Computed values

SnGe2SiO8 (C2/m) | r²SCAN | lowest optical phonon at the zone centre (negative if imaginary): 161.0 cm⁻¹ | mean lattice thermal conductivity at 300 K: 17.94 W/(m K) | mean lattice thermal conductivity at 300 K with a single isotope of each element: 18.47 W/(m K)
B3NP2 (Imm2) | PET-OMAD-S (machine-learned potential) | lowest optical phonon at the zone centre (negative if imaginary): 281.2 cm⁻¹ | mean lattice thermal conductivity at 300 K: 133.6 W/(m K) | mean lattice thermal conductivity at 300 K with a single isotope of each element: 140.0 W/(m K)
monoclinic MgWO4, +1.12% shear strain between [100] and [010] | PBEsol | lowest optical phonon at the zone centre (negative if imaginary): 97.22 cm⁻¹ | mean electronic relative permittivity: 4.415 | long-wavelength refractive index (mean over directions): 2.101 [expt.: unstrained MgWO4 (P2/c): refractive index = 1.988 (at 633 nm, least principal value, prism coupler)]
La2AsTe (P4/mmm) | r²SCAN | lowest optical phonon at the zone centre (negative if imaginary): 63.77 cm⁻¹
BaRuFeS6 (P-6m2) | PBEsol | lowest optical phonon at the zone centre (negative if imaginary): 23.64 cm⁻¹
GeSi6C (P3m1) | HSE06 | lowest optical phonon at the zone centre (negative if imaginary): 69.66 cm⁻¹
InAlPAs (Pmm2), +1% biaxial strain in the (001) plane | r²SCAN | lowest optical phonon at the zone centre (negative if imaginary): 86.81 cm⁻¹ | mean lattice thermal conductivity at 300 K: 30.35 W/(m K) | mean lattice thermal conductivity at 300 K with a single isotope of each element: 30.45 W/(m K)
MoNi5 (Cmmm), at 4 GPa | PBEsol | lowest optical phonon at the zone centre (negative if imaginary): 177.1 cm⁻¹